First-principles data

When ordered Ta0.4Nb0.6N (space group R-3m) is calculated with r²SCAN, the mean density of states in a window of roughly ±0.2 eV centred on E_F is 0.396 states/eV per atom.

We ran SCAN on W2TeO9 (space group Cmmm) (+3% shear strain between [100] and [001]) (remark: doubtful) and found that its average electron effective mass is 0.26 m0.

We ran PBE+D3(BJ) on HfSSe (space group P3m1) (-1.5% uniaxial strain along [0001]) (remark: without LO-TO splitting) and found that its top zone-centre optical mode is 304 cm^-1.

We ran GW (G0W0@PBE) on rhombohedral barium titanium oxide (uniaxial strain ε = -3.6% along [1-100]) and found that its theoretical smallest valence-to-conduction band gap at the same k-point is 4.659 eV. Measurements on unstrained BaTiO3 (P4mm) find a smallest direct gap of 3.05 eV (298 K, optical absorption).

We ran Stillinger-Weber (force field) on ordered HgSe0.75S0.25 (space group P-43m) and found that its lowest Γ-point phonon frequency excluding acoustic modes (imaginary reported as negative) is 64.20 cm^-1.

When O3-NaO2Sc is calculated with GGA-PBE, the average volume per atom is 12 Å^3/atom. As measured, NaO2Sc (R-3m) has a volume of 11.77 Å³/atom (diffraction).

When AlFe2Mo (space group I4/mmm) is calculated with PET-OMat-S (machine-learned potential), the formation energy is -0.2 eV/atom.

We ran PET-OMAD-S (machine-learned potential) on aluminium niobate (AlNbO4) (space group P-4m2) (remark: without LO-TO splitting) and found that its top zone-centre optical mode is 717 cm^-1.

We ran r²SCAN on GeSb2Se4 (space group I-4m2) (at 0.5 GPa) and found that its change in cell volume is -0.861 %.

We ran rev-vdW-DF2 on BNbO4 (space group Cmmm) (remark: without LO-TO splitting) and found that its top zone-centre optical mode is 1533 cm^-1.

We ran GGA-PBEsol on PbS2Zn (space group Cm) and found that its a is 12.87 Å, its b lattice parameter is 3.744 Å, its length of lattice vector c is 4.003 Å, its calculated density is 5.810 g/cm3, its mean nearest-neighbor separation is 2.406 Å and its conventional-cell β is 93.54 degrees.

When Al4TaTi (space group F222) is calculated with PET-OMat-S (machine-learned potential) (remark: without LO-TO splitting), the top zone-centre optical mode is 338 cm^-1.

When Fe2Ni5Pt (space group Pmmm) (-3% (001) biaxial strain, out-of-plane dimension fixed) is calculated with GGA-PBE, the mean nearest-neighbor separation is 2.466 Å, the shortest bond length from Ni to its first coordination sphere is 2.457 Å and the d_max from Ni to its first coordination shell is 2.574 Å.

When CSiTi2 (space group R-3m) (biaxial ε_∥ = +0.75%, (10-10) plane) is calculated with GGA-PBEsol, the mean density of states in a window of roughly ±0.2 eV centred on E_F is 0.484 states/eV per atom, the mean Fermi speed is 3.970 10⁵ m/s, the E(ε) − E(0) is 1.612 meV atom⁻¹ and the ⟨σ_∥⟩ (tension positive) is 2.527 GPa.

When Hf2GeSiO8 (space group R3m) is calculated with HSE06@PBE, the theoretical smallest valence-to-conduction band gap at the same k-point is 6.139 eV.

When CoNiPd (space group P3m1) (biaxial ε_∥ = -3%, (11-20) plane) is calculated with GGA-PBE, the magnetic moment is 0.9 μ_B/atom.

When In3GaPAs3 (space group R3m) (-3% uniaxial strain along [11-20]) is calculated with GGA-PBEsol, the length of lattice vector c is 41.47 Å, the calculated density is 5.396 g/cm3, the mean nearest-neighbor separation is 2.533 Å, the shortest bond length from As to its first coordination sphere is 2.453 Å, the d_max from As to its first coordination shell is 2.620 Å and the average transverse strain is 0.831 %.

We ran GGA-PBEsol on ordered MgGe0.5Si0.5O3 (space group Cc) and found that its shortest bond length from Mg to its first coordination sphere is 2.001 Å and its d_max from Mg to its first coordination shell is 2.392 Å.

We ran WC on LuGa2AlO6 (space group R3) and found that its hole effective mass (harmonic mean over directions) is 1.940 m0.

When Mo3ReS4Se4 (space group P-6m2) is calculated with PBE+D3(BJ), the average volume per atom is 18 Å^3/atom.

We ran r²SCAN on cubic CsSnBr3 (space group Pm-3m) and found that its average volume per atom is 40 Å^3/atom.

When Fe3GeS4O (space group P-6m2) (+2.4% biaxial strain in the (0001) plane) is calculated with SCAN, the theoretical band-gap energy is 0.0 eV.

We ran r²SCAN+rVV10 on ordered CdSe0.5Te0.5 (space group R3m) (biaxial ε_∥ = -2%, (0001) plane) (remark: without LO-TO splitting) and found that its top zone-centre optical mode is 182 cm^-1.

When Bi2GeSb2Se7 (space group P3m1) (+1% (0001) biaxial strain, out-of-plane dimension fixed) is calculated with rVV10 (remark: doubtful: the gap is so narrow that the bands may be crossed or inverted), the theoretical band-gap energy is 0.1 eV.

When Cu2MgO4Si (space group P-3m1) is calculated with r²SCAN+D4 (remark: doubtful), the mean density of states in a window of roughly ±0.2 eV centred on E_F is 0.330 states/eV per atom.

When LaPt2Si2 (space group I4/mmm) (with the lattice vectors of LuPt2Si2) is calculated with GGA-PBEsol, the mean nearest-neighbor separation is 2.516 Å and the average nearest-neighbor distance at the 16-coordinate La site is 3.157 Å.

We ran LDA on SnSi5 (space group P3m1) (+1% biaxial strain in the (0001) plane) (remark: doubtful: the gap is so narrow that the bands may be crossed or inverted) and found that its theoretical band-gap energy is 0.0 eV.

We ran GGA-PBE on ordered Ga0.5Al0.5N (space group P3m1) and found that its average volume per atom is 11 Å^3/atom.

When ReSTe (space group P-6m2) is calculated with PBE+D3(BJ), the mean density of states in a window of roughly ±0.2 eV centred on E_F is 0.874 states/eV per atom, the arithmetic mean of the Voigt and Reuss shear moduli is 21.65 GPa, the E_Hill is 56.85 GPa, the elastic modulus C11 is 96.23 GPa, the elastic modulus C12 is 68.27 GPa and the elastic modulus C13 is 20.69 GPa.

When Ge2Nb3Si2Zr (space group Pmm2) is calculated with optB88-vdW (remark: doubtful: it includes the strain energy of another functional's geometry), the formation energy is -0.2 eV/atom.

We ran LDA on Al4In2NSb5 (space group P3m1) (under 4.5 GPa) and found that its average volume per atom is 25 Å^3/atom.

We ran PET-OMat-S (machine-learned potential) on ordered W0.5Mo0.5Co3 (space group P-6m2) (biaxial ε_∥ = +1.6%, (11-20) plane) and found that its E(ε) − E(0) is 8.196 meV atom⁻¹ and its ⟨σ_∥⟩ (tension positive) is 6.994 GPa.